Calculated properties

cubic CdPb3Se4 (space group Pm-3m, cubic) | DFT (PBEsol) | volume 27.0 Å³ per atom
WRu3N4 (space group Cmm2) | DFT (PBEsol) | volume 11.3 Å³ per atom
tetragonal AlCa2Sr (space group P4/mmm, tetragonal) | HSE06 hybrid DFT | volume 37.4 Å³ per atom
triclinic ordered HfS2Br1.5Cl0.5 (space group P1, triclinic) | DFT-LDA | volume 23.2 Å³ per atom
rhombohedral GaO6ScZn3 (space group R3m, rhombohedral) | PBE0 | volume 11.5 Å³ per atom
Ti3GaC (space group Pm-3m) | DFT (PBEsol) | volume 14.0 Å³ per atom
rhombohedral N2SrZr (space group R-3m, rhombohedral), (0001) biaxial strain, ε = +1.2% | r2SCAN meta-GGA | volume 14.9 Å³ per atom
rhombohedral ordered K2S0.5Se0.5 (space group R-3m, rhombohedral) | PET-OMAD-S (machine-learned potential) | volume 34.8 Å³ per atom
monoclinic Ca6SSe4Te (space group C2/m, monoclinic) | r2SCAN meta-GGA | volume 26.6 Å³ per atom
rhombohedral Ag3As2FrRb2 (space group R-3m, rhombohedral) | r2SCAN meta-GGA | volume 31.3 Å³ per atom
CuPbAsO4 (space group P-1), -0.75% biaxial strain in the (001) plane | r2SCAN meta-GGA | volume 15.2 Å³ per atom
BaCa3S4 (space group P4/mmm) | DFT (PBEsol) | volume 25.1 Å³ per atom
tetragonal Co2FeSn4 (space group I4/mmm, tetragonal) | BEEF-vdW | volume 18.1 Å³ per atom
monoclinic sulfuric anhydride (SO3) (space group P2_1/c, monoclinic), (010) biaxial strain, ε = +3% | PET-OMAD-S+D3(BJ) (machine-learned potential) | volume 14.1 Å³ per atom [experimental value: unstrained SO3 (P21/c): volume 13.78 Å³/atom (diffraction)]
orthorhombic NiW (space group Cmcm, orthorhombic) | mBEEF | volume 12.7 Å³ per atom
rhombohedral ordered Mg0.5Hg0.5O (space group R-3m, rhombohedral), under 8 GPa pressure | MACE-MPA-0 (machine-learned potential) | volume 12.9 Å³ per atom
CaBi2ZrO6 (space group R3), at 1.5 GPa | MACE-MPA-0 (machine-learned potential) | volume 15.4 Å³ per atom
orthorhombic P2ScY2Zr (space group Immm, orthorhombic) | HSE06 hybrid DFT | volume 20.8 Å³ per atom
Sn6S5Se (space group P-3m1) | HSE06 hybrid DFT | volume 24.9 Å³ per atom
rhombohedral AsBaISr (space group R3m, rhombohedral), (11-20) biaxial strain, ε = +1.6% | MACE-MPA-0 (machine-learned potential) | volume 40.4 Å³ per atom
rhombohedral Br2HK (space group R-3m, rhombohedral), uniaxial strain ∥ [1-100]: -3.6% | r2SCAN meta-GGA | volume 35.8 Å³ per atom
rhombohedral CaCrF6 (space group R-3m, rhombohedral) | DFT (PBEsol) | volume 11.5 Å³ per atom [experimental value: CaCrF6 (R-3): volume 14.54 Å³/atom (diffraction)]
NaAu3TiTe4 (space group P-43m) | SevenNet-l3i5 (machine-learned potential) | volume 32.1 Å³ per atom
fluorite-type PtSn2, (111) biaxial strain, ε = -1% | r2SCAN meta-GGA | volume 22.6 Å³ per atom [experimental value: unstrained PtSn2 (Fm-3m): volume 22.25 Å³/atom (diffraction)]
trigonal BaBiO6V (space group P312, trigonal) | r2SCAN meta-GGA | volume 15.7 Å³ per atom
cubic BiRhSe (space group P2_13, cubic) | r2SCAN meta-GGA | volume 21.2 Å³ per atom
trigonal Al2C4TaTi5 (space group P3m1, trigonal) | r2SCAN+SOC | volume 12.7 Å³ per atom
tetragonal CoNi2 (space group I4/mmm, tetragonal), (001) biaxial strain, ε = -0.5% | SevenNet-0 (machine-learned potential) | volume 10.8 Å³ per atom
trigonal Ga2GeRu2 (space group P-3m1, trigonal) | HISS | volume 15.1 Å³ per atom
half-Heusler CoSbZr | PBEsol+U | volume 17.8 Å³ per atom
cubic CdMn3Te4 (space group P-43m, cubic) | DFT (PBEsol) (remark: not the ground state) | volume 31.4 Å³ per atom
rock-salt cadmium(II) oxide, (001) biaxial strain, ε = +1.2% | MS-B86bl | volume 13.7 Å³ per atom [experimental value: unstrained CdO (Fm-3m): volume 12.95 Å³/atom (diffraction)]